Calculated properties

| Compound | Space group | System | Theory | Remark | Result | experiment |
|---|---|---|---|---|---|---|
| HfTiNi2Cu2In2 | P-4m2 | ordering with P-4m2 symmetry, 100% of pairs unlike | vdW-DF2 | - | density of states within about 0.4 eV of the Fermi energy 0.516 states/eV per atom | - |
| Na4MgSi2Se6 | C2 | uniaxially strained by -1% along [100] | HSE06 | - | d_max from Si to its first coordination shell 2.312 Å; average Poisson strain 0.248 % | - |
| CuAgZnBr4 | P1 | P1 order with 67% unlike pairs | r2SCAN | - | average volume per atom 28 Å^3/atom | - |
| Mn2Ga2Si | P-3m1 | magnetic moments reversed on every other (11-20) plane | mBEEF | doubtful: it includes the strain energy of another functional's geometry | energy relative to the FM-initialized state 152.0 meV per Mn atom | - |
| CaAuGa3 | I4mm | - | vdW-DF3-opt2 | - | average volume per atom 20 Å^3/atom | - |
| CuAu-ordered In0.5Ga0.5P | - | in the InAlP2 lattice | PBEsol | - | average electron effective mass 0.08 m₀ | In0.5Ga0.5P (alloy, F-43m): electron mass 0.092 m_e (film, optically detected cyclotron resonance) |
| CuSb2PtO6 | R3 | - | PBEsol | - | density of states within about 0.2 eV of the Fermi energy 0.517 states/eV per atom | - |
| Zr3Fe2Cu | Cmmm | - | EAM (force field) | - | modulus of rigidity (Hill average) 51.95 GPa; Hill-averaged Young's modulus 138.1 GPa; Voigt-Reuss-Hill Poisson ratio ν_VRH 0.329; longitudinal sound velocity v_l (polycrystalline) 5.095 km s⁻¹; polycrystalline shear wave velocity 2.572 km s⁻¹; elastic Debye temperature θ_D 342.0 K | - |
| Cs2CdTiO4 | I-4 | - | MACE-MPA-0 (machine-learned potential) | without LO-TO splitting | ω_max(Γ) 716 cm⁻¹ | - |
| C5H5Cl3Ti | P21/m | at 1.5 GPa | DD-RSH-CAM | - | calculated band gap 5.4 eV | - |
| ordered Hf0.75Zr0.25O2 | Cmmm | - | r2SCAN | - | lattice constant a 7.165 Å; b-axis length 10.13 Å; cell length c 3.582 Å; mass per unit volume 9.638 g/cm3; mean nearest-neighbour (NN) spacing 2.190 Å | - |
| VS2 | P63mc | - | rev-vdW-DF2 | - | average volume per atom 17 Å^3/atom | - |
| InGa4P4Sb | Imm2 | - | PBEsol | doubtful: the gap is so narrow that the bands may be crossed or inverted | calculated min. direct gap 0.098 eV | - |
| NbIr | P4/mmm | - | PBEsol | doubtful: two programs disagree under PBEsol | index of refraction at 589 nm 4.284 | - |
| NbMo4Co | F-43m | - | r2SCAN | not the ground state | net magnetization 0.6 μB/atom | - |
| h-ZrRuP | - | +0.5% equibiaxial strain in (11-20) | r2SCAN | - | out-of-plane strain ε_⊥ for the (11-20) orientation -0.431 % | - |
| Pd3Ge | P63/mmc | - | HSE06 | - | density of states within about 0.2 eV of the Fermi energy 0.236 states/eV per atom | - |
| Sc6GeTe4S | C2/m | - | OFR2 | - | ΔH_f -1.3 eV/atom | - |
| Pb2MgSnSe2S2 | Pm | - | PBEsol | - | ΔH_f -0.7 eV/atom | - |
| Ga6P4SbAs | C222 | - | HSE06 | - | ΔH_f -0.4 eV/atom | - |
| MnRhPdGa | F-43m | - | PBEsol | - | ΔH_f -0.4 eV/atom | - |
| minium (Pb3O4) | - | +1% equibiaxial strain in (100) | SevenNet-0 (machine-learned potential) | - | average volume per atom 20 Å^3/atom | unstrained Pb3O4 (P42/mbc): volume 18.20 Å³/atom (293 K, diffraction) |
| Mo4Al | I4/m | - | rSCAN | - | density of states within about 0.2 eV of the Fermi energy 0.540 states/eV per atom | - |
| Sr2LaNbO6 | C2/m | - | SevenNet-l3i5+D3(BJ) (machine-learned potential) | - | K_0 125 GPa | - |
| PSeSN3Cl2 | P-1 | in the VSeSN3Cl2 lattice | HSE06 | - | calculated min. direct gap 0.988 eV | - |
| K4Cu2AsSb | Amm2 | - | r2SCAN | doubtful | hole effective mass m_h* harmonically averaged over directions 1.647 m₀ | - |
| Nb2Sn3SSe9 | P3m1 | - | rev-vdW-DF2 | - | average volume per atom 24 Å^3/atom | - |
| Ti2Sn | P63/mmc | -2.4% biaxial strain in the (10-10) plane | PET-OMat-S (machine-learned potential) | - | average volume per atom 18 Å^3/atom | unstrained Ti2Sn (P63/mmc): volume 17.81 Å³/atom (diffraction) |
| Ca3MgZn2N2Bi2 | Pm | - | HSE06 | doubtful: it includes the strain energy of another functional's geometry | ΔH_f -0.6 eV/atom | - |
| MgAsP | C222 | shear strain of +1.5% between the [001] and [010] directions | PBEsol | - | threshold energy for strong absorption (10 per micrometer) 1.970 eV; R(589 nm) 40.13 %; index of refraction at 589 nm 4.364; k (589 nm) 0.620; index of refraction at 193 nm 1.217; k (193 nm) 2.436 | - |
| TaMnNiRh | I-4m2 | in the TaMnIrRh lattice | LDA | - | density of states within about 0.4 eV of the Fermi energy 0.936 states/eV per atom; largest single-site spin moment (m_max) 2.613 μB | - |
| Co5PtCu | I4mm | - | HSE06 | doubtful: it includes the strain energy of another functional's geometry | ΔH_f -0.1 eV/atom | - |